Computed values

Au1 Na2 (I4/mcm) by PBE → lattice constant a 7.376 Å, cell parameter along the c axis 5.684 Å, calculated density 5.218 g/cm3, mean nearest-neighbour (NN) spacing 3.000 Å, smallest interatomic separation 2.842 Å; vs expt.: a = 7.417, c = 5.522 Å (CuAl2 type)
C1 Hf2 N3 Zr2 (R3m) by PBEsol → formation energy per atom -1.7 eV atom⁻¹
Al2 Ge1 O7 Si1 (Cm), (0 1 0) facet, thickness t = 11.8 Å by PBE → theoretical bandgap energy 2.8 eV
MgVPO6 (Cm) by PBEsol (remark: doubtful: it includes the strain energy of another functional's geometry) → formation energy per atom -2.3 eV atom⁻¹
RbNiCl3 (P63/mmc), Cu substituting for Ni, 1 in 6 by HSE06 (remark: doubtful) → theoretical largest energy gap near the Fermi level 2.350 eV, theoretical ε(lowest unoccupied) − ε(highest occupied) 2.350 eV, net spin magnetisation per cell 9 μ_B, maximum local spin moment 1.624 μ_B
Bi2 Cu1 K1 O6 (R32) by r2SCAN → net magnetization 0.0 Bohr magnetons per atom
c-boron monophosphide by SevenNet-0 (machine-learned potential) → average volume per atom 12 Å³ per atom; vs expt.: volume 11.68 Å³/atom (diffraction)
TiSn2SiO8 (P3m1) by r2SCAN (remark: doubtful: the cell and its end members may not have kept one structure) → alloy formation enthalpy from the P3m1 parent compounds TiSi3O8 and TiSn3O8 10.27 meV/atom
Ni1 Pd1 (P-3m1), Cu replacing Pd (Cu_Pd) (next to 3 Ni and 9 Pd), 8.33% Cu doping by PBE → density of states N(E) averaged over approximately E_F ± 0.4 eV 1.465 states/eV per atom, spin polarisation near the Fermi level -51.77 %, net spin magnetisation per cell 11.12 μ_B, maximum local spin moment 0.783 μ_B
Hf1 S1 Se1 (Cm), free-standing 2D crystal, 2L by PBE (remark: doubtful) → IP 6.1 eV
strontium lanthanum gallate (I4mm), (1 0 0) facet, thickness t = 3.8 Å by LAK → E_vac − E_CBM 1.6 eV
3R-WS2 (R3m), sheet, 1 layer by PBE+D3(BJ) → m_e* 0.32 m_0
Al2 In1 N4 Y1 (P3m1), (11-20) facet, thickness t = 6.8 Å by PBE0@PBE → theoretical bandgap energy 3.2 eV
GaAl4Sb5 (Imm2), (100) surface, 8.7 Å film by PET-MAD-S 1.6 (machine-learned potential) → surface energy 0.6 J/m^2
Al1 In1 O3 (R3c) by PBE+D3 → m_e* 0.28 m_0
Ge2 Nb1 Ti1 (Cmmm), (0 1 0) facet, thickness t = 9.5 Å by PBE → vacuum work function 3.7 eV